DFT results

1. tetragonal ordered PbZr0.5Ti0.5O3 in #123, at p = 4.5 GPa: PBE (remark: doubtful) conduction-band effective mass 0.73 m₀
2. α-sodium cobalt oxide: HSE06 computed band gap 4.02 eV
3. trigonal Cu2 Ni1 Pt1 in #156: SCAN density of states within about 0.2 eV of the Fermi energy 0.545 states/eV per atom, average electron speed at the Fermi level 4.971 10⁵ m/s, spin polarisation in the vicinity of the Fermi level -39.70 %, largest local spin magnetic moment μ_spin 1.051 μB
4. orthorhombic ordered Sn0.25Ge0.25Si0.5O2 in #47: PBE computed band gap 2.24 eV
5. bixbyite aluminum oxide: PBE atomic volume 9.0 Å³/atom; vs measured: Al2O3 (R-3c): volume 8.47 Å³/atom (diffraction)
6. NiClI, sheet, +1.2% biaxial strain in its plane: MACE-MPA-0 (machine-learned potential) strain energy 1.754 meV per atom, mean normal membrane stress (tension positive) 0.556 N/m
7. Ag2BiO3 in Pc, +3.38% shear strain between [100] and [010]: PBE+D3(BJ) computed band gap 0.81 eV; vs measured: unstrained Ag2BiO3 (orthorhombic Pnn2): band gap 1.25 eV (ceramic, spectroscopic ellipsometry)
8. w-BN in P63mc, -3% biaxial strain in the (10-10) plane: PBEsol atomic volume 5.6 Å³/atom; vs measured: unstrained BN (F-43m): volume 5.91 Å³/atom (diffraction)